First-principles data

## BaSn3 [P6_3/mmc, #194]
r2SCAN, for the best-conducting or the mean polarisation results
lowest plasmon energy for the most conductive or the average polarisation: 11.15 eV

## double perovskite Ca2MnO6W
r2SCAN+U results
V/N: 12 Å3/atom

## GaHf3N [Cmcm, #63]
r2SCAN, from the optical spectrum results
plasma frequency of the conduction electrons: 4.10 eV

## AgCuIn2Se2Te2 (100) surface [C2, #5]
r2SCAN+rVV10 results
remark: perhaps lowered by a distortion
E_surf: 0.7 J m⁻²

## ε-tantalum nitride [P-62m, #189]
Ziman's formula (on r2SCAN's electron-phonon coupling, with PBEsol's spin-orbit correction) results
temperature coefficient of the phonon-limited resistivity at 300 K (r2SCAN, with any spin-orbit correction): 0.438 % per K

## CrMn2O4 (010) surface [C2/c, #15]
r²SCAN results
E_surf: 1.3 J m⁻²

## Ba3MgTa2O9 (barium magnesium tantalate) [P6_3/mmc, #194]
HSE06 results
theoretical E_gap: 5.2 eV

## Mg5S4Se [I4/mmm, #139]
r2SCAN, of the electrons alone, at long wavelengths results
n: 2.249
birefringence: 0.004

## HfO5Te [C2/c, #15], start: r²SCAN, carriers: electrons
G0W0 from r2SCAN, with spin-orbit coupling where it matters, at 300 K results
G0W0 electron density-of-states effective mass: 0.62 m_0

## AsIn3S3 [Cm, #8]
G0W0 with spin-orbit coupling results
theoretical E_gap: 1.5 eV

## BaCa2O3 [P-3m1], (10-13) surface
r²SCAN results
E_surf: 0.7 J m⁻²

## Nb12O29 [C2/m]
r²SCAN results
V/N: 14 Å3/atom
observed: volume 13.96 Å³/atom (diffraction)